DFT results

Within r2SCAN+rVV10, CrZrSe3F (Pnma) is found to have a mean atomic volume of 20.8 Å^3/atom. CuNi4O5 (C2/m) was studied in r2SCAN+U, where its mean atomic volume equals 9.2 Å^3/atom. AgGeAsO6 (P312) was studied in r2SCAN, where its mean atomic volume equals 10.5 Å^3/atom. Within r2SCAN, Ti4In3B2 (Pm) is found to have a mean atomic volume of 15.9 Å^3/atom. Sr2Zn2(SO4)3S (P-1) (no spin) was studied in r2SCAN, where its mean atomic volume equals 14.3 Å^3/atom. Ag3PdGaO4 (P-1) was studied in r2SCAN, where its mean atomic volume equals 13.1 Å^3/atom. HfNi3 (Pm-3m) was studied in r2SCAN, where its mean atomic volume equals 12.6 Å^3/atom. Within r2SCAN, Hf2Ti2Mn6BeSi (P-3m1) is found to have a mean atomic volume of 14.6 Å^3/atom. PbAu2O5 (P-1) was studied in r2SCAN+rVV10, where its mean atomic volume equals 15.7 Å^3/atom. Within r2SCAN, Ba3B2 (Cmcm) is found to have a mean atomic volume of 40.0 Å^3/atom. Within r2SCAN+U+rVV10, CuFe(CO3)2 (C2/m) is found to have a mean atomic volume of 11.3 Å^3/atom. Ta3Fe3BiSb2 (P3m1) was studied in r2SCAN, where its mean atomic volume equals 17.6 Å^3/atom. Within r2SCAN+rVV10, Tl2CdSnTe4 (I-42m) is found to have a mean atomic volume of 32.8 Å^3/atom. As measured, it has a volume of 32.02 Å³/atom (175 K, diffraction). La2NiGa3 (P6/mmm) was studied in r2SCAN, where its mean atomic volume equals 22.9 Å^3/atom. CrPt2 (I4/mmm) was studied in r2SCAN, where its mean atomic volume equals 14.5 Å^3/atom. Sc3HfH8 (Cmmm) was studied in r2SCAN, where its mean atomic volume equals 8.9 Å^3/atom. Within r2SCAN, MgAl2SiO6 (R-3) is found to have a mean atomic volume of 8.5 Å^3/atom. ZrAs2O5 (P2_1/c) was studied in r2SCAN+rVV10, where its mean atomic volume equals 13.7 Å^3/atom. Ti2CuSn (I4/mcm) was studied in r2SCAN, where its mean atomic volume equals 17.1 Å^3/atom. Within r2SCAN+rVV10, Bi2PN (P-62m) is found to have a mean atomic volume of 25.5 Å^3/atom. SrCd2O3 (C2/m) was studied in r2SCAN, where its mean atomic volume equals 14.2 Å^3/atom. Within r2SCAN, Ti3Mn5Al (C2/m) is found to have a mean atomic volume of 14.4 Å^3/atom. CdAl2GeAs4 (I-42m) was studied in r2SCAN+rVV10, where its mean atomic volume equals 23.7 Å^3/atom. Within r2SCAN, YNbO3 (P1) is found to have a mean atomic volume of 12.9 Å^3/atom. Within r2SCAN+rVV10, MgMoF8 (P2/c) is found to have a mean atomic volume of 12.8 Å^3/atom. Within r2SCAN, TaZn (R-3m) is found to have a mean atomic volume of 15.5 Å^3/atom. ZnAl2S4 (Cm) was studied in r2SCAN, where its mean atomic volume equals 23.2 Å^3/atom. In experiments on ZnAl2S4 (Fd-3m), the volume is 17.88 Å³/atom (diffraction). ScTi2N2 (Immm) was studied in r2SCAN, where its mean atomic volume equals 12.3 Å^3/atom. NaNbF6 (Fm-3m) was studied in r2SCAN, where its mean atomic volume equals 18.2 Å^3/atom. In3Ge2 (P21/m) was studied in r2SCAN, where its mean atomic volume equals 26.0 Å^3/atom. Cs2SrSnI6 (P2_1/c) was studied in r2SCAN, where its mean atomic volume equals 47.1 Å^3/atom. CoAgAs (Pm) was studied in r2SCAN+rVV10, where its mean atomic volume equals 14.6 Å^3/atom.